Relaxed structures from a DFT study of interstitial Fe in BeO (P63mc)

They can include metastable forms and reference structures, such as a clean host or a free molecule. Learned potentials proposed many of the starting structures, and made any amorphous part.

A periodic cell (Be52FeO52, charge -4, net moment 2 μB), relaxed in r2SCAN with forces of up to 0.39 eV/Å left:
105
Lattice="6.7271 6.991 0 -2.6908 9.3213 0 4.0363 2.3303 8.741" pbc="T T T"
Be -0.011 1.279 0.024
Be -0.543 6.527 0.151
Be 4.167 14.026 0.481
Fe 4.136 15.941 1.42
O 1.347 3.919 1.629
O 4.017 3.891 1.644
O 2.661 6.204 1.634
O 1.427 8.493 1.615
O 4.061 8.54 1.613
O 2.658 10.795 1.638
O 5.39 10.859 1.637
O 0.066 10.962 1.599
O -0.028 6.213 1.694
O 6.831 8.658 1.716
O 3.93 12.966 1.798
Be 2.689 3.149 2.129
Be 1.313 5.449 2.132
Be 2.742 7.739 2.149
Be 1.318 10.037 2.138
Be 4.044 10.088 2.138
Be 5.337 7.761 2.216
Be 6.739 10.143 2.171
Be 2.596 12.309 2.174
Be 5.348 12.396 2.194
Be 3.88 5.379 2.293
Be 0.122 7.726 2.253
O -0.913 8.799 2.298
Be -1.205 10.302 2.324
O 5.159 6.162 2.399
Be 3.667 14.396 2.39
O 2.669 3.103 3.79
O 1.322 5.421 3.816
O 2.743 7.741 3.805
O 1.323 10.058 3.799
O 4.029 10.102 3.791
O 6.713 10.153 3.832
O 2.639 12.401 3.839
O 0.123 7.644 3.915
O 5.393 7.894 3.916
O 8.039 7.93 3.944
O 5.383 12.396 3.858
O 4.073 14.659 3.941
Be 5.443 15.559 3.905
O 3.858 5.336 3.964
Be 5.34 6.22 4.191
Be 1.33 3.898 4.333
Be 2.688 10.858 4.307
Be 3.993 3.848 4.39
Be 2.639 6.189 4.416
Be 1.381 8.472 4.359
Be 4.045 8.555 4.39
Be 6.711 8.611 4.427
Be -0.019 10.904 4.354
Be 5.376 10.872 4.359
Be 4.059 13.162 4.412
Be 6.732 13.159 4.412
O 1.378 8.487 5.935
O 9.415 8.587 5.917
O 2.733 10.873 5.9
O 4.047 3.861 5.984
O 2.664 6.199 6.029
O 5.37 6.213 5.976
O 4.032 8.552 6.002
O 6.728 8.582 6.041
O 5.391 10.873 5.991
O 8.048 10.898 5.952
O 4.073 13.191 6.003
O 6.725 13.175 6.035
O 5.408 15.566 6.044
Be 1.345 10.057 6.307
Be 2.676 3.134 6.457
Be 8.095 7.764 6.533
Be 4.052 10.085 6.519
Be 2.715 12.438 6.479
Be 4.07 14.809 6.498
Be 4.054 5.428 6.561
Be 2.698 7.76 6.603
Be 5.385 7.755 6.585
Be 6.731 10.101 6.551
Be 5.393 12.423 6.566
Be 8.067 12.435 6.571
Be 6.718 14.789 6.588
O 1.298 10.084 7.773
O 9.337 10.2 7.994
O 2.775 12.486 8.04
O 2.811 7.673 8.139
O 4.076 10.152 8.104
O 4.058 5.402 8.183
O 6.736 5.447 8.169
O 5.512 7.712 8.153
O 8.128 7.813 8.187
O 6.735 10.11 8.181
O 5.394 12.405 8.195
O 8.066 12.436 8.201
O 6.639 14.704 8.174
Be 2.54 10.87 8.5
Be 9.611 8.633 8.553
Be 5.375 6.228 8.67
Be 6.75 8.511 8.685
Be 5.379 10.852 8.704
Be 8.087 10.879 8.681
Be 4.045 13.231 8.666
Be 6.735 13.246 8.705
Be 9.472 13.217 8.691
Be 5.433 15.567 8.678

A periodic cell (Be52FeO52, charge -3, net moment 1 μB), relaxed in r2SCAN with forces of up to 0.15 eV/Å left:
105
Lattice="6.7271 6.991 0 -2.6908 9.3213 0 4.0363 2.3303 8.741" pbc="T T T"
Be -0.002 6.219 0.003
Be 1.364 8.553 0.022
Be 4.036 8.578 0.024
Be -0.007 10.902 0.019
Be 2.69 10.902 0.02
Be 2.676 6.241 0.066
Be 4.032 13.249 0.075
O 4.606 6.601 1.306
O -1.071 8.692 1.539
Fe 3.77 15.637 1.502
O 1.337 3.925 1.643
O 3.998 3.854 1.599
O 2.377 6.34 1.595
O 6.76 8.658 1.601
O -0.084 6.22 1.657
O 1.365 8.6 1.651
O 3.973 8.735 1.654
O 5.429 10.836 1.654
O 0 10.944 1.664
O 2.636 10.881 1.66
O 4.097 12.847 1.686
Be 2.696 7.774 2.142
Be 2.68 3.162 2.167
Be 4.559 5.306 2.167
Be 1.3 5.477 2.174
Be 0.028 7.788 2.158
Be 5.311 7.814 2.193
Be -1.376 10.104 2.207
Be 1.316 10.116 2.175
Be 6.755 10.113 2.169
Be 4.015 10.172 2.199
Be 5.437 12.331 2.216
Be 2.641 12.416 2.19
Be 3.829 14.144 2.526
Be 5.595 6.201 3.673
O 2.701 3.128 3.834
O 1.345 5.448 3.843
O 4.035 5.456 3.822
O 0.046 7.76 3.829
O 2.704 7.788 3.828
O 1.343 10.102 3.843
O 6.754 10.1 3.836
O 8.088 7.766 3.864
O 5.354 7.866 3.869
O 4.035 10.13 3.862
O 2.696 12.402 3.886
O 5.431 12.368 3.885
O 4.203 14.57 4.061
Be 2.743 6.224 4.316
Be 1.357 3.907 4.353
Be 4.065 3.949 4.357
Be 1.367 8.538 4.355
Be 4.032 8.548 4.384
Be 6.719 8.539 4.364
Be 5.41 10.844 4.389
Be 0.005 10.894 4.365
Be 2.686 10.871 4.384
Be 6.75 13.205 4.379
Be 5.426 15.5 4.383
Be 4.082 13.099 4.51
O 4.058 3.908 5.996
O 2.697 6.231 6.008
O 1.356 8.542 6.003
O 4.028 8.554 6.027
O 6.729 8.564 6.005
O 9.43 8.565 6.005
O 2.704 10.873 6.019
O 5.401 10.867 6.033
O 8.071 10.904 5.99
O 6.735 13.215 6.034
O 5.421 15.535 6.029
O 5.411 6.225 6.135
O 4.062 13.15 6.098
Be 2.703 3.157 6.504
Be 4.087 5.482 6.529
Be 5.388 7.737 6.548
Be 8.057 7.762 6.514
Be 1.36 10.094 6.548
Be 4.022 14.776 6.539
Be 2.699 7.771 6.565
Be 4.052 10.087 6.561
Be 6.747 10.098 6.563
Be 2.689 12.437 6.559
Be 5.405 12.418 6.597
Be 8.095 12.452 6.554
Be 6.743 14.776 6.574
O 8.004 7.731 8.094
O 9.395 10.205 8.084
O 8.137 17.062 8.129
O 6.732 5.435 8.21
O 4.032 5.46 8.192
O 2.698 7.773 8.203
O 5.363 7.787 8.198
O 4.082 10.098 8.178
O 6.742 10.134 8.189
O 5.391 12.44 8.224
O 2.707 12.47 8.16
O 8.067 12.475 8.198
O 6.731 14.775 8.209
Be 9.242 8.647 8.644
Be 4.028 3.877 8.727
Be 5.378 6.237 8.711
Be 2.733 10.921 8.7
Be 9.433 13.215 8.74
Be 5.369 15.555 8.719

A periodic cell (Be52FeO52, charge -1, net moment 1 μB), relaxed in r2SCAN with forces of up to 0.46 eV/Å left:
105
Lattice="6.7271 6.991 0 -2.6908 9.3213 0 4.0363 2.3303 8.741" pbc="T T T"
Be 1.364 8.543 0.01
Be 2.684 10.888 0.003
Be 4.018 13.238 0.06
O 4.927 6.447 1.455
O -0.789 8.884 1.512
Fe 4.104 15.68 1.536
O 1.348 3.926 1.643
O 4.051 3.93 1.642
O -0.031 6.224 1.644
O 2.589 6.221 1.64
O 1.464 8.534 1.643
O 4.032 8.639 1.643
O 6.771 8.64 1.601
O 2.66 10.836 1.645
O 5.418 10.841 1.641
O 0.081 11.03 1.643
O 4.014 12.867 1.702
Be 3.969 5.479 2.148
Be 2.711 3.19 2.174
Be 1.308 5.464 2.174
Be 0.067 7.8 2.167
Be 2.736 7.776 2.167
Be 5.341 7.815 2.181
Be 1.345 10.081 2.162
Be 4.032 10.127 2.179
Be 6.75 10.117 2.166
Be -1.216 10.236 2.185
Be 2.621 12.337 2.194
Be 5.422 12.342 2.189
Be 4.066 14.187 2.494
O 2.686 3.134 3.831
O 1.334 5.446 3.833
O 4.027 5.446 3.815
O 0.007 7.756 3.827
O 2.704 7.767 3.831
O 5.377 7.768 3.835
O 8.082 7.782 3.833
O 1.332 10.088 3.827
O 4.036 10.102 3.841
O 6.733 10.099 3.823
O 2.666 12.397 3.859
O 5.392 12.399 3.858
O 4.024 14.614 4.028
Be 6.726 8.541 4.345
Be 5.376 15.51 4.336
Be 1.337 3.898 4.361
Be 4.031 3.899 4.361
Be 2.688 6.222 4.36
Be 5.384 6.194 4.351
Be 1.344 8.537 4.356
Be 4.035 8.541 4.367
Be 2.673 10.85 4.373
Be 0.002 10.888 4.364
Be 5.391 10.854 4.376
Be 6.723 13.208 4.377
Be 4.033 13.1 4.487
O 4.037 3.905 5.993
O 2.683 6.227 6.011
O 5.373 6.226 6.017
O 1.336 8.543 6.001
O 4.024 8.545 6.008
O 6.714 8.555 5.991
O 9.407 8.564 5.997
O 2.682 10.87 6.014
O 5.385 10.869 6.016
O 8.06 10.894 5.998
O 6.72 13.209 6.025
O 5.388 15.539 6.002
O 4.045 13.163 6.074
Be 2.686 3.139 6.519
Be 4.033 5.455 6.544
Be 5.373 7.776 6.542
Be 8.052 7.767 6.514
Be 1.326 10.097 6.546
Be 4.036 10.092 6.545
Be 6.73 10.099 6.548
Be 4.037 14.763 6.537
Be 2.675 7.782 6.559
Be 2.677 12.433 6.553
Be 5.391 12.414 6.583
Be 8.069 12.443 6.552
Be 6.722 14.769 6.56
O 8.011 7.764 8.128
O 9.403 10.164 8.128
O 2.706 12.498 8.146
O 4.036 5.477 8.177
O 6.725 5.469 8.183
O 2.677 7.788 8.204
O 5.359 7.784 8.184
O 4.064 10.092 8.161
O 6.744 10.106 8.189
O 5.384 12.43 8.214
O 8.066 12.459 8.194
O 6.708 14.768 8.207
O 8.012 17.076 8.153
Be 4.042 3.901 8.707
Be 5.377 6.24 8.725
Be 4.015 8.563 8.731
Be 6.702 8.554 8.732
Be 9.311 8.608 8.653
Be 8.078 10.907 8.737
Be 2.776 10.954 8.717
Be 4.047 13.248 8.734
Be 9.419 13.22 8.731
Be 5.377 15.565 8.722

A periodic cell (Be52FeO52, charge +1, net moment 3 μB), relaxed in r2SCAN with forces of up to 0.51 eV/Å left:
105
Lattice="6.7271 6.991 0 -2.6908 9.3213 0 4.0363 2.3303 8.741" pbc="T T T"
Be 1.344 3.898 0.003
Be 2.667 6.232 0.007
Be 1.36 8.55 0.003
Be 2.682 10.872 0.013
Be 5.386 10.873 0.008
Be 4.033 14.686 1.31
O 5.266 6.249 1.509
O -1.232 8.565 1.513
O -0.005 6.224 1.649
O 3.981 8.603 1.626
O 6.727 8.574 1.638
O 0.059 10.932 1.629
O 4.037 13.167 1.577
O 1.35 3.9 1.657
O 4.044 3.914 1.65
O 2.673 6.238 1.657
O 1.347 8.561 1.657
O 2.693 10.901 1.66
O 5.379 10.891 1.657
Be 5.253 7.885 2.11
Be -1.216 10.215 2.104
Be 2.709 3.152 2.189
Be 4.005 5.448 2.182
Be 1.34 5.452 2.188
Be 0.025 7.762 2.185
Be 2.663 7.785 2.194
Be 1.373 10.114 2.192
Be 4.022 10.145 2.196
Be 6.729 10.141 2.191
Be 5.384 12.446 2.195
Be 2.687 12.45 2.195
Fe 6.73 6.668 2.857
O 2.702 3.125 3.84
O 1.343 5.447 3.834
O 4.035 5.45 3.838
O -0.003 7.772 3.845
O 2.677 7.782 3.842
O 1.351 10.11 3.846
O 4.029 10.116 3.844
O 6.729 10.117 3.834
O 2.689 12.433 3.843
O 5.378 12.433 3.836
O 5.335 7.81 3.856
O 8.116 7.808 3.865
O 4.028 14.686 4.237
Be 1.35 3.902 4.369
Be 4.041 3.897 4.375
Be 2.679 6.224 4.37
Be 1.343 8.556 4.377
Be 4.002 8.571 4.385
Be 6.725 8.61 4.414
Be 0.029 10.904 4.388
Be 2.688 10.887 4.377
Be 5.381 10.889 4.371
Be 4.036 13.153 4.444
Be 6.724 13.2 4.373
Be 5.313 6.155 4.52
Be 5.441 15.468 4.514
O 4.041 3.905 6.024
O 2.681 6.222 6.018
O 1.346 8.554 6.043
O 4.03 8.559 6.02
O 6.722 8.553 6.029
O 9.43 8.563 6.048
O 2.679 10.876 6.045
O 5.39 10.878 6.014
O 8.069 10.888 6.016
O 6.72 13.212 6.02
O 5.342 6.239 6.111
O 4.04 13.161 6.094
O 5.417 15.556 6.099
Be 2.69 3.143 6.534
Be 2.704 7.767 6.541
Be 1.344 10.1 6.539
Be 4.053 10.103 6.535
Be 8.065 12.444 6.547
Be 4.012 5.451 6.59
Be 5.368 7.788 6.584
Be 8.065 7.782 6.559
Be 6.727 10.111 6.554
Be 2.687 12.442 6.559
Be 5.388 12.419 6.576
Be 6.731 14.749 6.576
Be 4.034 14.754 6.561
O 4.028 5.444 8.226
O 6.728 5.457 8.219
O 2.706 7.757 8.186
O 5.374 7.785 8.224
O 8.038 7.785 8.187
O 4.065 10.099 8.173
O 6.731 10.11 8.203
O 9.405 10.143 8.181
O 5.392 12.424 8.222
O 2.692 12.46 8.2
O 8.068 12.455 8.201
O 6.717 14.745 8.206
O 8.07 17.09 8.301
Be 9.309 8.616 8.634
Be 2.798 10.934 8.638
Be 4.034 3.905 8.717
Be 4.04 8.551 8.739
Be 8.045 10.918 8.711
Be 4.065 13.24 8.71
Be 8.075 15.406 8.666
Be 5.373 15.552 8.734

A periodic cell (Be52FeO52, charge +3, net moment 1 μB), relaxed in r2SCAN with forces of up to 0.32 eV/Å left:
105
Lattice="6.7271 6.991 0 -2.6908 9.3213 0 4.0363 2.3303 8.741" pbc="T T T"
Be 1.374 3.933 0.015
Be 0.002 6.202 0.013
Be 2.679 6.226 0.015
Be 1.366 8.549 0.021
Be 3.995 8.57 0.05
Be 2.689 10.87 0.022
Be 5.353 10.925 0.015
Be 1.34 13.182 0.021
Be 4.025 13.16 0.046
Be 0.051 10.881 0.057
Fe 6.723 6.877 0.667
O 6.733 8.512 1.639
O 1.347 3.886 1.661
O 4.039 3.891 1.668
O -0.006 6.223 1.651
O 2.704 6.216 1.651
O 1.332 8.545 1.666
O 4.037 8.552 1.676
O 0.002 10.874 1.695
O 2.688 10.874 1.681
O 5.386 10.876 1.662
O 4.031 13.204 1.682
O 5.44 6.238 1.805
O -1.411 8.568 1.818
Be 2.695 3.125 2.205
Be 4.012 5.427 2.195
Be 1.348 5.452 2.195
Be 0.019 7.743 2.194
Be 2.679 7.761 2.197
Be 1.359 10.091 2.207
Be 4.035 10.113 2.206
Be 6.731 10.178 2.215
Be 2.683 12.42 2.205
Be 5.391 12.43 2.206
Be 5.288 7.806 2.322
Be -1.259 10.134 2.335
Be 4.029 14.64 2.379
O 1.344 5.442 3.837
O 4.036 5.447 3.844
O -0.006 7.764 3.839
O 2.686 7.77 3.834
O 6.733 10.1 3.828
O 5.385 12.428 3.847
O 2.695 3.11 3.87
O 5.378 7.785 3.89
O 8.079 7.785 3.922
O 1.344 10.106 3.907
O 4.036 10.102 3.867
O 2.694 12.42 3.876
O 4.034 14.731 3.939
Be 4.042 3.909 4.345
Be 2.711 10.877 4.325
Be 1.339 3.906 4.365
Be 2.68 6.221 4.37
Be 5.376 6.216 4.408
Be 1.339 8.507 4.355
Be 4.015 8.538 4.386
Be 6.707 8.572 4.4
Be -0.004 10.897 4.366
Be 5.399 10.886 4.367
Be 4.056 13.18 4.412
Be 6.728 13.2 4.384
Be 5.39 15.508 4.405
O 4.042 3.918 6.02
O 2.682 6.222 6.022
O 5.39 6.218 6.043
O 1.335 8.517 6.011
O 4.029 8.522 6.019
O 6.696 8.561 6.027
O 5.42 10.878 6.011
O 8.082 10.887 6.028
O 6.725 13.201 6.04
O 5.373 15.505 6.037
O 9.402 8.55 6.15
O 2.71 10.871 6.148
O 4.038 13.188 6.058
Be 1.346 10.018 6.357
Be 2.696 3.21 6.454
Be 4.031 5.508 6.527
Be 7.917 7.683 6.492
Be 4.191 10.018 6.485
Be 2.687 12.512 6.458
Be 2.685 7.754 6.564
Be 5.368 7.759 6.574
Be 6.748 10.111 6.57
Be 5.401 12.423 6.574
Be 8.067 12.447 6.567
Be 4.028 14.741 6.581
Be 6.717 14.729 6.575
Be 9.295 8.471 7.894
Be 2.814 10.795 7.892
O 8.007 7.723 8.148
O 4.111 10.065 8.146
O 6.713 5.411 8.236
O 4.033 5.543 8.185
O 2.673 7.795 8.217
O 5.385 7.783 8.218
O 6.755 10.103 8.219
O 9.469 10.086 8.213
O 2.643 12.409 8.222
O 5.376 12.42 8.228
O 8.082 12.425 8.228
O 6.725 14.757 8.228
O 8.07 17.075 8.159
Be 4.039 4.131 8.658

A periodic cell (Be52FeO52, charge +3, net moment 3 μB), relaxed in r2SCAN with forces of up to 0.18 eV/Å left:
105
Lattice="6.7271 6.991 0 -2.6908 9.3213 0 4.0363 2.3303 8.741" pbc="T T T"
Be 1.349 3.908 0.032
Be 0.004 6.203 0.024
Be 2.66 6.228 0.026
Be 1.331 8.553 0.022
Be 2.69 10.877 0.025
Be 5.382 10.879 0.021
Be 1.343 13.221 0.026
Be -1.234 10.167 1.327
Be 4.012 14.63 1.347
Be 5.242 7.832 1.419
O 5.373 6.226 1.563
O 6.713 8.516 1.615
O -1.383 8.556 1.613
O 3.962 8.591 1.595
O 0.051 10.915 1.598
O 4.032 13.141 1.593
O 1.337 3.877 1.679
O 4.041 3.909 1.676
O -0.014 6.231 1.671
O 2.692 6.227 1.673
O 1.308 8.554 1.673
O 2.684 10.882 1.675
O 5.389 10.866 1.671
Be 2.692 3.13 2.213
Be 1.342 5.446 2.207
Be 3.998 5.431 2.231
Be 0.025 7.747 2.243
Be 2.661 7.773 2.204
Be 1.353 10.101 2.213
Be 4.027 10.126 2.207
Be 6.725 10.151 2.244
Be 2.674 12.425 2.208
Be 5.39 12.428 2.206
Fe 6.785 7.018 2.901
O 1.345 5.447 3.849
O 2.703 7.782 3.841
O 4.037 10.101 3.849
O 5.372 12.446 3.842
O 2.697 3.114 3.865
O 4.044 5.448 3.87
O 0.001 7.782 3.871
O 1.345 10.112 3.865
O 6.73 10.105 3.871
O 2.701 12.448 3.861
O 5.446 7.735 3.99
O 4.034 14.839 4.011
O 8.079 7.782 4.058
Be 1.352 3.91 4.388
Be 4.037 3.891 4.382
Be 2.68 6.228 4.382
Be 1.363 8.553 4.388
Be 4.021 8.565 4.377
Be 0.03 10.903 4.4
Be 2.696 10.884 4.373
Be 5.373 10.895 4.383
Be 4.046 13.203 4.376
Be 6.731 13.202 4.384
Be 5.303 6.182 4.552
Be 6.737 8.662 4.561
Be 5.485 15.502 4.563
O 2.691 6.224 6.025
O 1.349 8.553 6.05
O 4.042 8.553 6.026
O 5.379 10.889 6.023
O 8.071 10.886 6.049
O 4.035 13.217 6.048
O 6.727 13.214 6.023
O 4.036 3.891 6.078
O 5.361 6.219 6.126
O 6.72 8.578 6.123
O 9.432 8.562 6.097
O 2.689 10.889 6.073
O 5.402 15.535 6.121
Be 2.67 3.13 6.515
Be 2.709 7.766 6.546
Be 1.347 10.084 6.505
Be 4.065 10.091 6.534
Be 2.708 12.45 6.489
Be 5.399 12.432 6.546
Be 8.071 12.458 6.544
Be 4.013 5.468 6.58
Be 5.367 7.785 6.615
Be 8.056 7.773 6.586
Be 6.708 10.132 6.59
Be 6.736 14.739 6.589
Be 4.034 14.774 6.593
O 4.03 5.453 8.226
O 6.733 5.469 8.225
O 2.711 7.749 8.199
O 8.045 7.773 8.221
O 4.043 10.09 8.2
O 6.69 10.116 8.221
O 5.404 12.427 8.199
O 8.066 12.467 8.199
O 6.712 14.742 8.22
O 5.371 7.776 8.252
O 9.383 10.127 8.29
O 2.712 12.447 8.318
O 8.068 17.062 8.308
Be 2.743 10.837 8.535
Be 4.017 3.952 8.561
Be 9.339 8.527 8.581
Be 7.93 10.972 8.675
Be 4.194 13.302 8.681
Be 8.078 15.363 8.676

A periodic cell (Be52FeO52, charge +3, net moment 5 μB), relaxed in r2SCAN with forces of up to 0.15 eV/Å left:
105
Lattice="6.7271 6.991 0 -2.6908 9.3213 0 4.0363 2.3303 8.741" pbc="T T T"
Be 1.352 3.913 0.029
Be 0.006 6.205 0.023
Be 2.664 6.23 0.028
Be 1.335 8.553 0.021
Be 2.692 10.877 0.028
Be 5.383 10.883 0.021
Be 1.346 13.222 0.029
Be -1.23 10.172 1.315
Be 4.033 14.635 1.327
Be 5.262 7.846 1.363
O 5.396 6.236 1.576
O 6.728 8.535 1.575
O -1.361 8.559 1.57
O 3.972 8.591 1.591
O 0.057 10.918 1.594
O 4.036 13.146 1.591
O 1.342 3.882 1.675
O 4.045 3.913 1.677
O -0.011 6.232 1.67
O 2.699 6.229 1.674
O 1.318 8.555 1.67
O 2.686 10.884 1.675
O 5.391 10.867 1.669
Be 2.693 3.131 2.211
Be 1.343 5.447 2.205
Be 4.001 5.434 2.232
Be 0.027 7.754 2.228
Be 2.67 7.776 2.206
Be 1.355 10.101 2.211
Be 4.03 10.124 2.209
Be 6.73 10.145 2.23
Be 2.679 12.428 2.21
Be 5.391 12.428 2.206
Fe 6.748 6.998 2.953
O 1.344 5.444 3.847
O 2.693 7.782 3.844
O 4.032 10.103 3.849
O 5.373 12.44 3.842
O 2.693 3.11 3.864
O 4.04 5.447 3.872
O -0.003 7.778 3.865
O 1.338 10.111 3.864
O 6.727 10.104 3.866
O 2.694 12.441 3.863
O 5.397 7.768 4.009
O 8.064 7.773 4.042
O 4.038 14.783 4.029
Be 1.35 3.908 4.385
Be 4.035 3.884 4.385
Be 2.672 6.23 4.381
Be 1.358 8.553 4.385
Be 4.007 8.569 4.394
Be 0.026 10.9 4.399
Be 2.693 10.882 4.377
Be 5.367 10.894 4.382
Be 4.041 13.184 4.396
Be 6.728 13.196 4.381
Be 5.279 6.173 4.564
Be 6.716 8.675 4.567
Be 5.489 15.48 4.569
O 2.689 6.226 6.023
O 1.343 8.551 6.049
O 4.032 8.555 6.041
O 5.381 10.885 6.023
O 8.07 10.887 6.048
O 6.725 13.214 6.021
O 4.034 3.891 6.079
O 5.361 6.22 6.122
O 6.718 8.577 6.124
O 9.427 8.562 6.096
O 2.683 10.887 6.073
O 4.035 13.208 6.064
O 5.4 15.533 6.121
Be 2.669 3.132 6.515
Be 2.704 7.769 6.55
Be 1.347 10.082 6.508
Be 4.062 10.093 6.538
Be 2.707 12.445 6.506
Be 5.399 12.427 6.548
Be 8.069 12.459 6.542
Be 4.008 5.469 6.583
Be 5.362 7.789 6.619
Be 8.054 7.772 6.588
Be 6.708 10.132 6.592
Be 6.736 14.738 6.592
Be 4.033 14.769 6.597
O 4.031 5.465 8.217
O 6.736 5.472 8.227
O 2.711 7.751 8.2
O 8.05 7.775 8.224
O 4.054 10.089 8.194
O 6.694 10.116 8.22
O 5.411 12.426 8.2
O 8.068 12.47 8.197
O 6.711 14.741 8.221
O 5.375 7.78 8.253
O 9.386 10.129 8.299
O 2.718 12.451 8.307
O 8.07 17.062 8.305
Be 4.029 3.969 8.574
Be 9.347 8.525 8.573
Be 2.759 10.836 8.557
Be 7.922 10.979 8.675
Be 4.199 13.302 8.676
Be 8.078 15.36 8.677

A periodic cell (Be52FeO52, charge +5, net moment 3 μB), relaxed in r2SCAN with forces of up to 0.23 eV/Å left:
105
Lattice="6.7271 6.991 0 -2.6908 9.3213 0 4.0363 2.3303 8.741" pbc="T T T"
Be 1.35 3.891 0.007
Be -0.003 6.207 0.001
Be 2.679 6.223 0.003
Be 1.353 8.548 0.011
Be 2.693 10.87 0.021
Be 5.372 10.879 0.004
Be 1.345 13.192 0.013
Be 3.997 8.574 0.063
Be 0.041 10.889 0.08
Be 4.037 13.156 0.071
Fe 6.728 6.99 0.762
O -0.008 6.222 1.644
O 2.701 6.217 1.647
O 1.347 3.871 1.665
O 4.041 3.887 1.704
O 1.328 8.549 1.67
O 4.031 8.551 1.69
O 0.009 10.877 1.744
O 2.685 10.876 1.717
O 5.391 10.865 1.65
O 4.024 13.189 1.719
O 5.449 6.255 1.799
O 6.727 8.456 1.804
O -1.426 8.587 1.806
Be 2.681 3.129 2.189
Be 1.342 5.448 2.179
Be 3.961 5.422 2.188
Be 0.071 7.708 2.201
Be 2.675 7.761 2.194
Be 1.363 10.077 2.192
Be 4.053 10.109 2.195
Be 6.726 10.187 2.194
Be 2.684 12.413 2.171
Be 5.41 12.41 2.2
Be 5.244 7.846 2.383
Be -1.235 10.159 2.393
Be 4.035 14.61 2.381
O 1.342 5.447 3.826
O 4.044 5.458 3.838
O -0.015 7.759 3.831
O 2.684 7.766 3.833
O 6.728 10.089 3.821
O 5.402 12.417 3.842
O 2.695 3.115 3.946
O 5.366 7.774 3.92
O 8.083 7.773 3.946
O 4.051 10.087 3.856
O 4.042 14.741 3.921
O 1.345 10.094 3.965
O 2.691 12.423 4.02
Be 4.021 3.953 4.249
Be 2.741 10.822 4.237
Be 1.279 3.936 4.344
Be -0.021 10.872 4.332
Be 2.663 6.232 4.368
Be 5.39 6.225 4.423
Be 1.337 8.452 4.352
Be 4.004 8.531 4.412
Be 6.698 8.573 4.421
Be 5.402 10.877 4.376
Be 4.152 13.217 4.401
Be 6.733 13.193 4.396
Be 5.397 15.505 4.43
Be 2.732 12.443 5.905
O 2.668 6.242 6.01
O 5.403 6.225 6.037
O 1.325 8.517 6.017
O 4.024 8.519 6.03
O 6.699 8.562 6.036
Be 1.353 10.034 6.045
O 5.418 10.877 6.015
O 8.056 10.897 6.011
O 4.061 13.191 6.038
O 6.724 13.204 6.049
O 5.369 15.496 6.046
Be 2.643 3.154 6.088
O 4.039 3.909 6.131
O 9.409 8.544 6.135
O 2.707 10.858 6.139
Be 4.026 5.642 6.509
Be 7.891 7.66 6.516
Be 4.212 10.003 6.505
Be 2.671 7.775 6.585
Be 5.373 7.769 6.59
Be 6.74 10.108 6.588
Be 5.405 12.418 6.594
Be 8.061 12.453 6.578
Be 4.028 14.728 6.602
Be 6.713 14.732 6.597
Be 4.065 3.99 7.832
Be 9.33 8.484 7.847
Be 2.791 10.838 7.831
O 4.032 5.487 8.143
O 4.086 10.081 8.141
O 6.717 5.404 8.249
O 8.032 7.734 8.15
O 2.667 7.791 8.226
O 5.381 7.766 8.224
O 6.758 10.105 8.227
O 5.366 12.429 8.249
O 8.078 12.415 8.232
O 9.503 10.054 8.3
O 2.617 12.383 8.342
O 6.735 14.77 8.252
O 8.076 17.178 8.314

A periodic cell (Be52FeO52, charge +4, net moment 2 μB), relaxed in r2SCAN with forces of up to 0.39 eV/Å left:
105
Lattice="6.7271 6.991 0 -2.6908 9.3213 0 4.0363 2.3303 8.741" pbc="T T T"
Be 0.006 6.202 0.046
Be 2.707 6.169 0.044
Be -1.36 8.52 0.024
Be 1.329 8.56 0.036
Be 0.035 10.87 0.004
Be 1.353 13.174 0.024
Be 4.038 13.19 0.005
Be 1.381 3.843 0.055
Be 5.397 7.697 1.517
O 5.378 6.162 1.633
O -1.343 8.505 1.646
O 0.054 10.862 1.643
O 5.397 10.896 1.649
O 1.351 3.845 1.699
O 4.041 3.865 1.675
O 0.019 6.202 1.671
O 2.689 6.162 1.664
O 1.322 8.543 1.654
O 2.713 10.87 1.663
O 4.037 13.201 1.652
O 4.034 8.535 1.765
O 6.755 8.524 1.776
Be 2.524 7.652 2.125
Be -1.158 9.991 2.119
Be 4.054 10.187 2.069
Be 6.725 10.162 2.071
Be 2.721 3.084 2.214
Be 1.344 5.399 2.218
Be 4.038 5.397 2.215
Be -0.006 7.741 2.207
Be 1.379 10.093 2.206
Be 2.695 12.434 2.2
Be 5.385 12.493 2.155
Be 4.036 14.737 2.2
Be 3.975 8.41 3.433
Be 6.814 8.4 3.445
O 2.66 7.711 3.765
O 8.136 7.721 3.769
O 0.018 7.764 3.847
O 5.388 12.512 3.812
O 4.028 14.769 3.85
O 2.69 3.083 3.872
O 1.34 5.386 3.873
O 4.051 5.42 3.867
O 5.391 7.755 3.911
O 4.104 10.047 3.852
O 6.659 10.027 3.885
O 1.377 10.089 3.854
O 2.71 12.403 3.863
Be 5.376 11.097 4.25
Be 1.41 3.872 4.44
Be 4.046 3.861 4.394
Be 5.388 6.138 4.436
Be 2.702 6.18 4.383
Be 1.355 8.538 4.372
Be 0.014 10.858 4.383
Be 2.647 10.882 4.421
Be 4.018 13.236 4.383
Be 6.765 13.235 4.384
Be 5.395 15.508 4.377
Fe 5.363 9.172 5.069
O 2.707 6.208 6.036
O 1.372 8.531 6.016
O 9.41 8.533 6.047
O 5.402 10.813 6.005
O 2.698 10.868 6.048
O 4.052 13.189 6.034
O 6.741 13.19 6.031
O 5.388 15.525 6.02
O 4.035 3.861 6.071
O 5.388 6.183 6.073
O 8.094 10.853 6.09
O 4.121 8.566 6.167
O 6.664 8.56 6.193
Be 2.717 3.078 6.561
Be 4.035 5.413 6.577
Be 2.629 7.718 6.575
Be 8.123 7.705 6.564
Be 1.345 10.071 6.565
Be 2.704 12.431 6.574
Be 8.086 12.439 6.573
Be 5.4 12.53 6.595
Be 4.062 14.737 6.585
Be 6.739 14.758 6.564
Be 6.832 10.129 6.719
Be 3.942 10.174 6.708
Be 5.415 7.596 6.769
O 4.052 5.422 8.248
O 6.74 5.419 8.226
O 8.067 7.743 8.201
O 2.71 7.765 8.203
O 2.709 12.414 8.233
O 5.401 12.414 8.199
O 8.085 12.427 8.237
O 6.736 14.751 8.209
O 8.082 17.068 8.199
O 5.39 7.725 8.307
O 4.041 10.099 8.253
O 6.739 10.103 8.29
O 9.428 10.098 8.4
Be 4.117 3.899 8.662
Be 9.421 8.42 8.717
Be 8.029 10.919 8.722
Be 6.728 13.223 8.74
Be 9.435 13.221 8.715
